Calculated properties

AlSeCl7 (P1, triclinic), at 8 GPa by mBJ -> calculated band-gap energy 3.43 eV
Ga2AlAs3 (P3m1, trigonal), at 4 GPa by HSE06 -> calculated band-gap energy 1.98 eV
BaSe (P63/mmc) by GW (G0W0@HSE06) -> calculated band-gap energy 3.20 eV [lab value: BaSe (Fm-3m): band gap 3.7 eV]
ZrSc7As4 (I-42m, tetragonal) by HSE06 -> calculated band-gap energy 0.00 eV
Ba4N2HCl (R-3m, rhombohedral) by DSH -> calculated band-gap energy 2.81 eV
LaNi2As2 (Fmmm) by AM05 -> calculated band-gap energy 0.00 eV
anatase (titanium dioxide), +4.5% shear strain between [001] and [100] by MGGAC -> calculated band-gap energy 2.82 eV [lab value: unstrained TiO2 (anatase, I41/amd): band gap 3.2 eV]
Al2TeSe (P-6m2) by r²SCAN+D4 -> calculated band-gap energy 1.27 eV
IrAs2 (P21/c), on the lattice of CoAs2 by HSEsol -> calculated band-gap energy 1.56 eV [lab value: unstrained IrAs2 (P21/c): optical gap 1.0 eV (300 K, direct, approximate)]
BaSr2MgSi2O8 (P-3m1), on the lattice of BaCa2MgSi2O8 by LDA -> calculated band-gap energy 5.43 eV
Al4P3As (P-4m2, tetragonal) by MN12-SX -> calculated band-gap energy 2.15 eV
TiNbAl4 (F-43m), on the lattice of LuNbAl4 by PBEsol -> calculated band-gap energy 0.00 eV